## Ag2PdCl4 in Pbca, orthorhombic
r²SCAN+rVV10 results
bulk modulus: 32 GPa

## CsTh2As2P in P-3m1, trigonal
DFT-r2SCAN results
volume: 32.4 Å³ per atom

## Hf2B2O7 in Pnma, orthorhombic
DFT-r2SCAN results
volume: 9.7 Å³ per atom

## BiBeSiBO6 in Pca2_1, orthorhombic
r²SCAN+rVV10 results
net magnetic moment: 0.00 μB per atom

## ThCu4Zn in F-43m, cubic
DFT-r2SCAN results
net magnetic moment: 0.00 μB per atom

## Pt7Ag8Sn in Amm2, orthorhombic
a learned potential, on a structure that the potential relaxed and DFT didn't results
volume by a learned potential, on a structure that it relaxed and DFT didn't: 15.96 Å³ per atom
formation energy by a learned potential, on a structure that it relaxed and DFT didn't: -0.043 eV per atom
energy above rivals by a learned potential, on a structure that it relaxed and DFT didn't: 83 meV per atom

## CuSiO3 in C2/m, monoclinic, (20-1)-oriented surface
r²SCAN+U+rVV10 results
surface energy: 0.13 J/m²

## Th3ZrTiN5 in Cm
DFT-PBEsol results
net magnetic moment: 0.00 μB per atom

## Mn2CoAs3 in P63/mmc
DFT-r2SCAN results
largest atomic moment: 3.78 μB
magnetisation: 0.98 T
size of the spin polarisation at Fermi level: 59 %
lead of parallel spins over the best other order: 44 meV per magnetic atom

## Tm6ZnSb2 in P-62m, hexagonal
DFT-r2SCAN results
density: 9.31 g/cm³
energy above competing phases: 17 meV/atom
states at Fermi level: 0.74 per eV per atom

## La8PdTa6WO32 in P1, triclinic, (001)-oriented surface
DFT-r2SCAN results
remark: may be polar
surface energy: 1.07 J/m²

## Ta2NbW5Os in C2/m, monoclinic, (401)-oriented surface
DFT-r2SCAN results
surface energy: 3.16 J/m²

## Ga8BiAs7 in F-43m, (110) surface
DFT-r2SCAN results
remark: on the GaAs side of (110), next to As and Ga
energy of H2's fragments side by side in r2SCAN: 0.29 eV

## BiO2 in P21/c
DFT-HSE06 results
calculated band gap: 1.28 eV
observed: BiO2 (monoclinic, C2/c): optical gap = 2.0 eV (powder, UV-Vis diffuse reflectance)

## Sc11Te16 in P2/m
r²SCAN+rVV10 results
density: 5.35 g/cm³
energy above competing phases: 2 meV/atom
cohesive energy: 4.64 eV/atom
states at Fermi level: 0.19 per eV per atom

## CaMgPCl in P-3m1
DFT-HSE06 results
calculated least direct gap: 3.54 eV
density: 2.10 g/cm³
energy above competing phases: 10 meV/atom

## Zr3NiPt2 in Cmcm, (010) surface, no spin
DFT-r2SCAN results
surface energy: 1.66 J/m²

## Ru2Ir2Si3As in P2_1/c, monoclinic
DFT-r2SCAN results
shear modulus: 119 GPa
Young's modulus: 304 GPa

## YNi2Zn3 in P6/mmm, (11-21) surface, no spin
DFT-PBEsol results
work function: 3.95 eV

## Au9Ti24N16 in Cm, (001) surface
DFT-r2SCAN results
remark: on the first side of (001), next to Au
barrier to splitting adsorbed H2O in r2SCAN: 1.71 eV
barrier to splitting gaseous H2O in r2SCAN: 1.43 eV
energy of H2O's fragments side by side in r2SCAN: 1.03 eV
transition-state energy for splitting H2O in r2SCAN: 1.43 eV

## Ca5Zn7Mo6O30 in P1, triclinic
DFT-r2SCAN results
bulk modulus: 66 GPa

## Li2CdGeS4 in Pmn21
DFT-HSE06 results
calculated least direct gap: 3.51 eV
calculated band gap with spin-orbit coupling: 3.49 eV
observed: band gap = 3.1 eV (powder, diffuse reflectance)

## LaMgGe in P4/nmm, tetragonal, spin polarisation off
DFT-r2SCAN results
volume: 24.8 Å³ per atom

## Ni13Pt11 in I4/mmm, tetragonal, (101)-oriented surface
DFT-r2SCAN results
surface energy: 2.11 J/m²